Computed values

compound  space group  case  method  remark  result  experiment
Ca3GaO  Pm-3m  Si-on-Ga substitution, site fraction 1/7  r2SCAN+SOC  -  N(E) within ~0.4 eV of E_F 0.488 states/eV per atom  -
Hf2Ti2Te5SSe2  P1  -  rev-vdW-DF2  -  mean interatomic distance between tellurium and its 3 nearest neighbouring atoms 2.836 Å  -
Hg2Zn4S3Se3  P1  P-on-S substitution (site 2 of 3), site fraction 1/6  r2SCAN  -  computed widest DOS gap near the Fermi level E_F 1.029 eV; computed ε(lowest unoccupied) − ε(highest occupied) 0.000 eV  -
Li6UO6 (hexalithium uranate)  R-3m  -  PBEsol  -  a 8.352 Å; lattice parameter c 7.359 Å  a = 8.338, c = 7.352 Å (diffraction)
Heusler MgNi2In  Fm-3m  (110) surface, 4.3 Å film  LDA  -  surface formation energy 1.5 J/m^2  -
Hf2Zr3NbN6  P4mm  -  HSE06  doubtful: it includes the strain energy of another functional's geometry  enthalpy of formation -1.8 eV/atom  -
Nb3Te4  P6_3/m  Pb-on-Nb substitution, site fraction 1/12  r2SCAN  -  ΔE_sub 2.2 eV  -
Ni2InGa2  -  (10-10) slab, ca. 11 Å thick, in the ordered crystal's own setting  HSE06  -  N(E) within ~0.2 eV of E_F 0.326 states/eV per atom  -
Nb3CrAl2C2  P3m1  -  r2SCAN  -  enthalpy of formation -0.5 eV/atom  -
MgV2HfO6  R3  -  r2SCAN  -  largest on-site spin moment 1.661 μB  -
Sc5Sb4S(001) surface  I4/mmm  film thickness 14.2 Å  r2SCAN  -  N(E) within ~0.2 eV of E_F 0.243 states/eV per atom  -
Ti2PtSi2  P4/mbm  -  r2SCAN  -  a 6.196 Å; lattice parameter c 3.826 Å  -
K3GeSe3  C2/m  -  GW (G0W0@r2SCAN)  -  computed widest DOS gap near the Fermi level E_F 3.733 eV; computed ε(lowest unoccupied) − ε(highest occupied) 3.733 eV  -
PbO2 (lead(IV) oxide)  Pnma  Zr-on-Pb substitution, site fraction 1/8  r2SCAN  -  a 7.975 Å; unit-cell edge length b 3.530 Å; lattice parameter c 5.622 Å; mean distance between the dopant and its 7 nearest neighbours 2.183 Å; per-atom volume change ΔV/V_0 -1.061 %  -
ZrGa2-type TiAl2  -  In-on-Ti substitution, site fraction 1/12  r2SCAN  -  N(E) within ~0.4 eV of E_F 0.471 states/eV per atom  -
SrFe2NAs  Cmcm  (100) surface, 7.7 Å film  r2SCAN  doubtful: the reference from which the result counts may be unsound  surface formation energy 0.8 J/m^2  -
Ta3Pt4(110) surface  I4/mmm  film thickness 4.7 Å  r2SCAN  -  vacuum work function 4.6 eV  -
Nb3CN2  R32  neutral vacancy on the Nb sublattice (site 1 of 2), 48-atom supercell, elemental reference states  HSE06  doubtful: it includes the strain energy of another functional's geometry  defect formation energy 3.9 eV  -
La5AuSn2  Pbam  (100) surface, 12.1 Å film  BEEF-vdW  -  N(E) within ~0.2 eV of E_F 1.215 states/eV per atom  -
CuC4N2H4Cl2  C2/m  2D sheet, N = 2 layers  HSE06+D3  -  net magnetization 0.1 μB per atom  -
Hf3TaS2Te6  P2/m  -  rVV10  -  bulk modulus K 30 GPa  -
FrAt (francium astatide)  Pm-3m  (110) facet, film thickness 6.6 Å  PBEsol  -  surface formation energy 0.1 J/m^2  -
Ca2Bi2Se5  P-3m1  As-on-Se substitution (next to 3 Bi), 5% As-doped  SCAN0  -  computed ε(lowest unoccupied) − ε(highest occupied) 0.000 eV  -
Li2H4O2BrI  Pmm2  S substituting for O (site 1 of 2), 1 in 8  PBEsol  -  a 4.356 Å; unit-cell edge length b 6.245 Å; lattice parameter c 5.354 Å; mean distance between the dopant and its 2 nearest neighbours 1.384 Å; per-atom volume change ΔV/V_0 6.359 %  -